rhombohedral magnesium tungsten oxide (MgW6O12) (R-3, #148) | HSE06 hybrid DFT | theoretical band-gap energy 2.17 eV
Bi6PoTe2 (P-3m1) | r²SCAN+D4 | theoretical band-gap energy 0.00 eV
alpha-AgGaO2 (R-3m) | HSE06 hybrid DFT | theoretical band-gap energy 2.02 eV [expt.: optical gap = 2.38 eV (optical onset)]
AgGaGeSiP4 (I-4) | HSE06 hybrid DFT | theoretical band-gap energy 1.24 eV
Sc18CO6N11 (Pmm2) | r2SCAN meta-GGA | theoretical band-gap energy 0.00 eV
cubic calcium palladium titanium oxide (CaPd3Ti4O12) (Im-3, #204) | r2SCAN meta-GGA | theoretical band-gap energy 0.78 eV
BeIn2S4 (Pnma) | HSE06 hybrid DFT | theoretical band-gap energy 2.09 eV
rhombohedral CaCo2GeO6 (R-3, #148) | DD-r²SCANH with spin-orbit coupling | theoretical band-gap energy 5.87 eV